{"compound": "monoclinic InSe", "space_group": "C2/m", "system": "sheet, 4 layers", "measured": "InSe (layered, R3m): electron affinity 4.45 eV (few layers)", "method": "DFT-LDA", "electron affinity (EA) [eV]": 4.55}
{"compound": "Bi2InSbTe6", "system": "sheet", "method": "PBE+D3(BJ)", "remark": "doubtful", "electron affinity (EA) [eV]": 4.51}
{"compound": "ScGaN2", "space_group": "P3m1", "system": "(11-20) surface plane, 8.4 Å slab", "method": "DFT (PBEsol)", "electron affinity (EA) [eV]": 2.55}
{"compound": "InAlN2", "space_group": "I-42d", "system": "(110) surface, 6.6 Å film", "method": "BLYP", "electron affinity (EA) [eV]": 3.93}
{"compound": "alpha-germanium(II) sulfide", "system": "two-dimensional crystal, 2L", "measured": "GeS (Pnma): electron affinity 4.11 eV (photoemission ionisation energy minus band gap)", "method": "vdW-DF", "electron affinity (EA) [eV]": 3.46}
{"compound": "InAlPSb", "space_group": "P3m1", "system": "(11-20) surface, 8.5 Å film", "method": "DFT (PBE)", "electron affinity (EA) [eV]": 3.94}
{"compound": "HfZrO4", "space_group": "P21/m", "system": "(010) surface, 5.4 Å film", "method": "DFT (PBEsol)", "electron affinity (EA) [eV]": 2.95}
{"compound": "zinc-blende ZnS", "space_group": "F-43m", "system": "(110) surface plane, 3.8 Å slab", "measured": "electron affinity 3.8 eV ((110) face, photoemission ionisation energy minus band gap)", "method": "DFT (PBEsol)", "electron affinity (EA) [eV]": 3.23}
{"compound": "MoTe2 (molybdenum(IV) telluride)", "system": "two-dimensional crystal", "method": "DFT (PBEsol)", "electron affinity (EA) [eV]": 3.74}
{"compound": "BeZnSe2", "space_group": "I-42d", "system": "(110) surface plane, 7.8 Å slab", "method": "DFT (PBE)", "electron affinity (EA) [eV]": 3.25}
{"compound": "CuPt-ordered InGaP2", "space_group": "R3m", "system": "(11-20) surface, 8.0 Å film", "method": "DFT-LDA", "electron affinity (EA) [eV]": 4.23}
{"compound": "Mo4Se5S3", "space_group": "Cm", "system": "two-dimensional crystal, 1-layer", "method": "PBE+D3(BJ)", "remark": "doubtful", "electron affinity (EA) [eV]": 3.79}
{"compound": "TiSiC2", "space_group": "P63mc", "system": "(11-20) surface plane, 4.8 Å slab", "method": "DFT (PBE)", "electron affinity (EA) [eV]": 3.93}
{"compound": "Ga2AsBi", "space_group": "R3m", "system": "(11-20) surface plane, 4.2 Å slab", "method": "DFT-LDA", "electron affinity (EA) [eV]": 3.93}
{"compound": "AlN (aluminium nitride)", "space_group": "F-43m", "system": "(110) surface plane, 15.6 Å slab", "measured": "AlN (P63mc): electron affinity 1.9 eV", "method": "DFT-LDA", "electron affinity (EA) [eV]": 3.25}
{"compound": "GaS (gallium monosulfide)", "space_group": "R-3m", "system": "two-dimensional crystal, 1-layer", "method": "HSE06@PBE", "electron affinity (EA) [eV]": 3.35}
{"compound": "BiAs (bismuth arsenide)", "space_group": "R3m", "system": "(11-20) surface plane, 8.4 Å slab", "method": "DFT (PBE)", "electron affinity (EA) [eV]": 4.34}
{"compound": "HfSn3S8", "space_group": "P-3m1", "system": "sheet, 1 layer", "method": "DFT-LDA", "electron affinity (EA) [eV]": 6.12}
{"compound": "CdHgSSe", "space_group": "P3m1", "system": "(11-20) surface plane, 8.6 Å slab", "method": "HSE06+D3(BJ)", "electron affinity (EA) [eV]": 4.39}
{"compound": "YAlO3 (yttrium monoaluminate)", "system": "slab cut parallel to the (11-20) plane, ca. 11 Å thick, outermost oxygen exchanged for selenium", "method": "revPBE", "electron affinity (EA) [eV]": 4.06}
{"compound": "monoclinic LiYO2", "space_group": "P21/c", "system": "(010) surface, 6.1 Å film", "method": "HSE06@PBE", "electron affinity (EA) [eV]": 1.49}
{"compound": "zinc-blende AlAs", "space_group": "F-43m", "system": "(110) surface, 6.0 Å film", "measured": "AlAs (zincblende, F-43m): electron affinity 3.5 eV (298 K)", "method": "WC", "electron affinity (EA) [eV]": 5.06}
{"compound": "Pt2SSe3", "space_group": "P2/m", "system": "two-dimensional crystal, 1-layer", "method": "rev-vdW-DF2", "electron affinity (EA) [eV]": 4.57}
{"compound": "Li3Bi (trilithium bismuthide)", "space_group": "P63/mmc", "system": "(0001) surface plane, 12.7 Å slab", "method": "HSE06 hybrid DFT", "electron affinity (EA) [eV]": 2.09}